InGaSbBi [R3m, rhombohedral] by PET-OMAD-S (machine-learned potential) => formation enthalpy 0.00 eV/atom
HfO2 [P42/nmc] by PBE => formation enthalpy -3.49 eV/atom; vs experiment: HfO2 (monoclinic, P21/c): formation enthalpy -1144.7 kJ/mol (298 K)
In₂GaSe₃ [P1, triclinic] by PET-MAD-S 1.6+D3(BJ) (machine-learned potential) => formation enthalpy -0.67 eV/atom
CaSO₄ [F4̄3m, cubic] by PBE+D4 (remark: doubtful: it includes the strain energy of another functional's geometry) => formation enthalpy -2.17 eV/atom; vs experiment: CaSO4 (Cmcm): formation enthalpy -1432.7 kJ/mol (298 K)
Y₂ScIn₃N₆ [C2, monoclinic] by WC (remark: doubtful: it includes the strain energy of another functional's geometry) => formation enthalpy -1.10 eV/atom
RhCoPtAl₃ [Immm, orthorhombic] by PBEsol => formation enthalpy -0.85 eV/atom
fct FePt by PBEsol => formation enthalpy -0.21 eV/atom; vs experiment: formation enthalpy -45.9 kJ/mol (give or take 0.02)
MnFePtNi₉ [P4mm, tetragonal] by MACE-MPA-0 (machine-learned potential) => formation enthalpy -0.09 eV/atom
W2Se3S [Cm], sheet, 1 layer by PBE+D3(BJ) => formation enthalpy -0.54 eV/atom
ordered Sn₀.₅Si₀.₅C [P6₃mc, hexagonal] by MACE-MPA-0+D3(BJ) (machine-learned potential) => formation enthalpy 0.33 eV/atom
berlinite (AlPO₄) [P3₁21, trigonal] by MACE-MPA-0+D3(BJ) (machine-learned potential) => formation enthalpy -2.84 eV/atom; vs experiment: formation enthalpy -1734 kJ/mol (berlinite, hexagonal, 298 K)
Al₄Ga₂As₃I₃ [Cm, monoclinic] by PBEsol+D3(BJ) (remark: doubtful: it includes the strain energy of another functional's geometry) => formation enthalpy -0.18 eV/atom
InScSe₃ [P6₃/mmc, hexagonal] by PBEsol => formation enthalpy -0.95 eV/atom
BAl3P4 [Cc] by r2SCAN => formation enthalpy -0.52 eV/atom
CuPt-ordered Ga2AsSb [R3m] by PBEsol => formation enthalpy -0.18 eV/atom
Pb₂Sn₂SeS₅, atomically thin sheet by LDA => formation enthalpy -0.38 eV/atom
Zn2SnGeO6 [R3] by SevenNet-0 (machine-learned potential) => formation enthalpy -1.56 eV/atom
monoclinic ZrO₂ [P2₁/c, monoclinic] by PBE (remark: doubtful: it includes the strain energy of another functional's geometry) => formation enthalpy -3.45 eV/atom; vs experiment: formation enthalpy -263.1 kcal/mol (monoclinic, 298 K)
Sn4S7Se [Cm] by MACE-MPA-0+D3(BJ) (machine-learned potential) => formation enthalpy -0.53 eV/atom
V₆BiSb₃ [R3m, rhombohedral] by SCAN (remark: doubtful: it includes the strain energy of another functional's geometry) => formation enthalpy -0.13 eV/atom
Sn3SiGe3C [R3m] by PBE => formation enthalpy 0.35 eV/atom
CoNi2Si6 [I4/mmm] by PW91 (remark: doubtful: it includes the strain energy of another functional's geometry) => formation enthalpy -0.36 eV/atom
Zr₂TaNbN₄ [Pmm2, orthorhombic] by LDA (remark: doubtful: it includes the strain energy of another functional's geometry) => formation enthalpy -1.83 eV/atom
LaScTaNbO8 [Cm] by RPBE (remark: doubtful: it includes the strain energy of another functional's geometry) => formation enthalpy -2.93 eV/atom